Calculated properties

ordered LaTe$_{0.25}$S$_{0.75}$ (R$\bar{3}$m, rhombohedral) | r2SCAN | net moment 0.0 μB/atom
Co5Si2B (I4/mcm) | r2SCAN | volume 10 Å³/atom
RuNb$_4$ (R$\bar{3}$m, rhombohedral), (01$\bar{1}$2) surface plane | r2SCAN | surface energy 2.6 J/m2
Hf$_5$N$_4$ (I4/m, tetragonal) | r2SCAN | volume 13 Å³/atom
TcSc$_{23}$Y$_8$O$_{48}$ (P2, monoclinic) | r2SCAN (remark: the magnetic order is undecided) | net moment 0.0 μB/atom
IrIn$_8$Bi$_8$Sr$_7$Ba$_8$O$_{48}$ (P1, triclinic) | PBEsol | volume 15 Å³/atom
LiZr3N4 (I4/mmm) | r2SCAN | energy of formation -1.8 eV/atom
VNb$_8$Pr$_7$O$_{32}$ (C2, monoclinic) | r2SCAN | density 5.97 g/cm³
BeMo (Cmcm, orthorhombic), (021) surface plane | r2SCAN | surface energy 3.4 J/m2
ThTaN3 (Pm-3m) | r2SCAN | density 11.42 g/cm³ | energy above competing phases 227 meV/atom | cohesive energy 7.14 eV/atom
Cu$_5$K$_2$Te$_5$ (Cmcm, orthorhombic) | r2SCAN | shear modulus 12 GPa | Young's modulus 32 GPa
Ca6Co6IBr2 (P-6m2) | r2SCAN | bulk modulus 51 GPa
HgCaO$_2$ (R$\bar{3}$m, rhombohedral) | HSE06+D3 | energy of formation -1.8 eV/atom
GaAu$_2$Pd$_5$ (I4/mmm, tetragonal), (116) surface plane | r2SCAN | surface energy 1.4 J/m2
HgXe$_7$I$_8$F$_{56}$ (C2/m, monoclinic) | r2SCAN+rVV10 | net moment 0.0 μB/atom
double perovskite BiYBa$_2$O$_6$ | HSE06 | complexity factor of the electrons in HSE06 2.5 | electron mass in HSE06, in the lightest direction 0.48 mₑ | electron mass in HSE06, in the heaviest direction 0.48 mₑ | least vertical distance from the electrons' band to the next, near its edge, in HSE06 2.34 eV | assured complexity factor of the electrons in HSE06 1 | assured density-of-states mass of the electrons in HSE06 0.44 mₑ
Heusler GaNbCo$_2$, (110) surface plane | r2SCAN (remark: on (110), next to Co and Nb) | barrier to splitting adsorbed N2 in r2SCAN 1.21 eV | energy of N2's fragments side by side in r2SCAN -4.14 eV | transition-state energy for splitting N2 in r2SCAN -0.301 eV
Y$_4$S$_3$ (Cmmm, orthorhombic) | r2SCAN | volume 23 Å³/atom
Au$_2$Th (P6/mmm, hexagonal) | r2SCAN+rVV10 | energy of formation -0.8 eV/atom
CoLu$_3$C$_4$ (Immm, orthorhombic), (112) surface plane | r2SCAN | work function 3.1 eV
Ruddlesden–Popper Ta$_2$SrK$_2$O$_7$ | r2SCAN+rVV10 | volume 14 Å³/atom; vs measured: volume = 14.42 Å³/atom (diffraction)
Sr$_2$MgB$_2$O$_6$ (C2/m, monoclinic), (001) surface plane | r2SCAN | surface energy 0.6 J/m2
ULi$_3$O$_4$ (I4/mmm, tetragonal), gap: HSE06, wavelength: 589, thickness: 500 | r2SCAN | calculated Kane energy of the transition across the least direct gap 0.00 eV
Al$_2$Si$_4$O$_{12}$ (P$\bar{1}$, triclinic) | r2SCAN+rVV10 | energy of formation -2.9 eV/atom